Calculated properties

In the lab, LiNbO3 (R3c) shows an optical gap of 3.94 eV (ferroelectric, congruent, UV-VIS absorption). According to PBEsol, trigonal LiNbO3 has a computed band gap of 3.5 eV.
At the PBEsol level, GeSi2O6 (C222, no. 21) (under an applied pressure of 2 GPa) shows a computed band gap of 4.7 eV.
According to WC, a 2D sheet of CaZnCl4 has a computed band gap of 4.0 eV.
At the PBE level, 2H-CuAlO2 shows a computed band gap of 2.0 eV.
According to vdW-DF-cx, La2CuAl (P4/mmm) (-0.5% uniaxial strain along [001]) has a computed band gap of 0.0 eV.
At the HSE06 level, InAlAsSb (Pmm2, no. 25) (-0.75% isotropic strain within the (100) plane) shows a computed band gap of 0.8 eV.
At the r2SCANh level, ZrTi3O8 (C222, no. 21) (+1.5% uniaxial strain parallel to [010]) shows a computed band gap of 3.5 eV.
According to PBEsol+D3(BJ), SnGeSi4As8 (Pm, no. 6) has a computed band gap of 0.0 eV.
At the WC level, Cd4S3Te (P3m1) shows a computed band gap of 0.0 eV.
According to PW91, FePd6In (P4/mmm, no. 123) has a computed band gap of 0.0 eV.
At the B3LYP level, BaSrHfZrO6 (Pmmm, no. 47) (+0.5% uniaxial strain parallel to [001]) shows a computed band gap of 5.3 eV.
According to LDA (VWN), elpasolite Cs2LiLuCl6 (under an applied pressure of 1.5 GPa) has a computed band gap of 5.0 eV.
At the PBE0 level, ZrSiC2 (R3m, no. 160) shows a computed band gap of 2.4 eV.
At the B3LYP+D3(BJ)-ATM level, cubic perovskite YAlO3 shows a computed band gap of 4.8 eV.
According to PBE, Sc5AlN6 (P2/m, no. 10) (remark: doubtful: the gap is so narrow that the bands may be crossed or inverted) has a computed band gap of 0.1 eV.
Experiment gives WSSe (P3m1) an optical gap of 1.84 eV (film, 1 layer, photoluminescence band centre). According to HSE06, 2H-WSSe has a computed band gap of 1.3 eV.
At the HSE06@PBE level, HfSnO4 (Cmmm, no. 65) ([010]–[001] shear strain: +1.5%) shows a computed band gap of 4.2 eV.
When unstrained PbSe (Fm-3m) is measured, the band gap is 0.28 eV (300 K, direct). According to PBE, rock-salt PbSe (Fm-3m) (-0.8% biaxial strain in the (001) plane) has a computed band gap of 0.4 eV.
According to rev-vdW-DF2, Ga3Ge2 (R-3m, no. 166) has a computed band gap of 0.0 eV.
At the AM05 level, ScGaN2 (R-3m) shows a computed band gap of 1.4 eV.
At the GLLB-SC level, Li2SbNbO6 (R-3) (+0.75% uniaxial strain along [0001]) shows a computed band gap of 5.2 eV.
According to GW (G0W0 from PBE), W4S5Se3 (Pm, no. 6) has a computed band gap of 1.3 eV.
According to HSE06@PBE, TlGaSeTe (Fmmm) (+2% uniaxial strain along [100], other dimensions held) has a computed band gap of 0.9 eV.
According to HSE06, a 2D sheet of MoSSe has a computed band gap of 2.3 eV.